Calculated properties

formula & space group & case & functional & remark & result & experiment \\
\hline
Co$_{2}$NiCu$_{2}$Al$_{5}$ & No. 99 & -1.5% biaxial strain in the (001) plane & PBEsol & - & a-axis length 2.812 Å; unit cell dimension c 15.00 Å; theoretical density 6.140 g/cm^3; mean distance to the closest neighbouring atom 2.465 Å; minimum distance from Cu to its nearest neighbors 2.550 Å; longest center-to-vertex distance in the Cu coordination polyhedron 3.072 Å & - \\
YSc$_{3}$GaN$_{5}$ & No. 160 & - & r2SCAN & - & mean atomic volume 11.6 Å3/atom & - \\
KFeSe$_{2}$ & No. 15 & - & PET-OMat-S (machine-learned potential) & - & mean atomic volume 27.9 Å3/atom & - \\
AgCu$_{2}$Al$_{3}$ & No. 123 & - & PBEsol & - & theoretical density 6.204 g/cm^3; mean distance to the closest neighbouring atom 2.615 Å; a-axis length 2.860 Å; unit cell dimension c 10.34 Å; average Ag-site bond length (8 nearest neighbors) 2.834 Å & - \\
ZrSnSe2Te2 & - & sheet & PBE & - & electronic density of states near the Fermi level (within about 0.2 eV) 0.283 states/eV per atom & - \\
SnW2MoS8 & P3m1 & - & optB88-vdW & - & electronic density of states near the Fermi level (within about 0.4 eV) 0.071 states/eV per atom & - \\
ZnGeN$_{2}$ (zinc germanium nitride) & No. 160 & - & r2SCAN+rVV10 & - & mean atomic volume 11.6 Å3/atom & ZnGeN2 (Pna21): volume = 11.40 Å³/atom (diffraction) \\
Co$_{2}$Cu$_{3}$ & No. 166 & -3% biaxial strain in the (0001) plane & PBEsol & - & calculated electronic band gap 0.00 eV & - \\
Sn$_{3}$Ge$_{2}$Si & No. 8 & -3.6% uniaxial strain along [100] & PBEsol & - & electronic density of states near the Fermi level (within about 0.2 eV) 0.085 states/eV per atom; strain energy 11.41 meV atom⁻¹; uniaxial stress σ (positive in tension) -3.514 GPa & - \\
ScSbSeTe$_{2}$ & - & two-dimensional crystal, +2% biaxial strain in its plane & r2SCAN & doubtful & IP 5.57 eV & - \\
rock-salt zinc(II) oxide & No. 225 & +2% biaxial strain in the (111) plane & rigid-ion Morse (force field) & - & mean atomic volume 9.3 Å3/atom & unstrained ZnO (P63mc): volume = 11.80 Å³/atom (diffraction) \\
MoNi & R-3m & - & PBEsol & doubtful: the cell is unstable against strain in DFT & stiffness matrix element C11 306.0 GPa; stiffness matrix element C12 299.6 GPa; stiffness matrix element C13 133.6 GPa; stiffness matrix element C33 444.6 GPa; stiffness matrix element C44 81.64 GPa & - \\